Computed values

Experiment gives Ag2HgS2 (P21/c) a = 4.039, b = 8.005, c = 6.581 Å (diffraction, on the paper's own axes) and a density of 7.85 g/cm³ (imiterite). DFT (PBEsol) gives imiterite Ag2HgS2 a length of lattice vector a of 4.090 Å, a unit cell dimension b of 7.875 Å, a length of lattice vector c of 6.472 Å, a density of 8.100 g/cc, a nearest-neighbor distance averaged over all atoms of 2.423 Å and an angle between the a and c axes of the conventional cell of 109.1 deg.